DFT results

Crystal & Symmetry & Case & Functional & Remark & Result & experiment \\
\hline
GaAcO$_{3}$(11$\bar{2}$0) & R$\bar{3}$c & - & r2SCAN & - & surface energy 1.27 J/m² & - \\
PbSnP$_{2}$S$_{6}$(10$\bar{1}$) & P2$_{1}$ & - & HSE06, with the vacuum from r2SCAN+rVV10 & - & ionisation energy by HSE06 5.93 eV; electron affinity by HSE06 at the most stable face 3.51 eV & - \\
LaPrMg4 & P4/nmm & - & r2SCAN & 4f moments left out; the magnetic order is undecided & net magnetic moment 0.04 μB per atom & - \\
AlB$_{2}$N$_{3}$ & P$\bar{6}$2m & - & HSE06+D3 & - & volume 11.7 Å³ per atom & - \\
CsIn$_{3}$Br$_{4}$(111) & Pmmn & - & r2SCAN+rVV10 & - & surface energy 0.19 J/m² & - \\
BaLuPt & P4/nmm & - & r2SCAN+rVV10 & - & volume 29.5 Å³ per atom & - \\
Ac2AsO2 & Cmce & - & PBEsol & - & formation energy -2.65 eV per atom & - \\
PrCoGe & P4/nmm & no spin & r2SCAN & - & volume 20.0 Å³ per atom & PrCoGe (P4/nmm): volume 19.67 Å³/atom (diffraction) \\
Sr$_{2}$BiTaO$_{6}$ & R3 & - & PBE & - & formation energy -2.54 eV per atom & - \\
Ge: germanium with 3 O added, structure 6ac2f8 & - & - & r2SCAN & - & energy from the start -4.95 eV & - \\
barium carbonate & R3m & - & r2SCAN & - & electronic permittivity by r2SCAN 2.78 & - \\
WS2, doped with 10^19.5 cm⁻³ Nb, grown at 700 °C with anion share 0.7 & - & - & VASP (PBEsol with hybrid band edges) & - & log10 of the holes per cm³ 18.28; supersaturation -0.344 eV & - \\
indium antimonate & I4$_{1}$md & - & HSE06 & - & calculated least direct gap 2.27 eV & - \\
MgZr & Pm-3m & - & r2SCAN & - & formation energy 0.08 eV per atom & - \\
GaN, doped with 10^16.5 cm⁻³ Mg, grown at 1000 °C with anion share 1 and 10^−1 bar of hydrogen, annealed at 800 °C & - & - & our DFT code (r2SCAN) & hydrogen from H2 or its compound with the anion, whichever gives it the lower chemical potential & Fermi level at 300 K 0.230 eV & - \\
Heusler Pd2ZrAl & Fm-3m & (111) surface & r2SCAN & - & work function 4.59 eV & - \\
TiNbMoB$_{6}$ & P$\bar{6}$m2 & - & PBEsol, harmonic & - & lowest optical phonon at Γ (negative if imaginary) by PBEsol 201 cm⁻¹; highest phonon at Γ without the LO shift by PBEsol 903 cm⁻¹; lowest phonon among the waves that double the cell (negative if imaginary) by PBEsol -134 cm⁻¹; most imaginary phonon (negative, or 0 if there is none) by PBEsol -134 cm⁻¹; top of the phonon spectrum by PBEsol 903 cm⁻¹ & - \\
BaNi12B6 & R-3m & (13-41) surface, no spin & r2SCAN & - & work function 4.37 eV & - \\
GaAs grown at 900 °C (anion share 0.53) with Zn at a doping level of 10^19.39 cm⁻³ & - & - & our DFT code (r2SCAN) & - & log10 of the holes per cm³ 19.39; log10 of the compensating charge per cm³ 13.72; supersaturation -0.711 eV & - \\
Br|Si2|H at −1.5% strain with 20×10¹² holes per cm² & - & - & our DFT code (LDA, charged gate) & - & Stark shift of the gap 25 meV & - \\
rock salt zirconium monocarbide & - & $\mathrm{H_{i}}$ & r2SCAN & - & binding energy of one added H atom -0.65 eV; volume that one added H atom takes up 2.6 Å³; change of the cell's net moment with one H atom added 0.00 μB & - \\
Sc2CF2 & P-3m1 & - & G0W0@r2SCAN & - & least direct gap by G0W0 from r2SCAN 2.57 eV; excess of the least direct gap over the band gap by G0W0 from r2SCAN 0.42 eV & - \\
LiMo$_{6}$S$_{8}$ & P1 & - & r2SCAN & - & volume 18.3 Å³ per atom & - \\
trigonal lithium hexafluorozirconate & - & - & r2SCAN & - & volume 11.0 Å³ per atom & volume 11.12 Å³/atom (diffraction) \\
CsTlF$_{2}$(111) & P2$_{1}$/m & - & r2SCAN+rVV10 & - & ionization potential 5.23 eV & - \\
RbMgBO$_{3}$ & P2$_{1}$3 & - & G0W0@r2SCAN & - & least direct gap by G0W0 from r2SCAN 7.98 eV; excess of the least direct gap over the band gap by G0W0 from r2SCAN 0.16 eV & - \\
Cu with 0.12% In, 60 nm grains and Σ5(100) twist boundaries & - & - & PBE activation and segregation energies in a Korhonen-type stress, solute and void model & - & log10 of the lifetime in hours 2.72 & - \\
WC-type ruthenium monoboride(11$\bar{2}$1) & - & - & r2SCAN & - & surface energy 2.84 J/m² & - \\
K$_{3}$SbO$_{4}$ & P2/c & - & HSE06 & - & calculated least direct gap 3.97 eV & - \\
Chevrel-phase TlMo$_{6}$S$_{8}$ & - & - & r2SCAN & - & volume 19.6 Å³ per atom & - \\
Sr2FeSnO6 & P4/mmm & - & r2SCAN+U & - & calculated band gap 0.00 eV & - \\
CdP2O6 & C2/c & - & r2SCAN+rVV10 & - & density 3.75 g/cm³; energy above competing phases 59 meV/atom; cohesive energy 4.99 eV/atom & CdP2O6 (orthorhombic, P212121): density 3.88 g/cm³ (X-ray diffraction) \\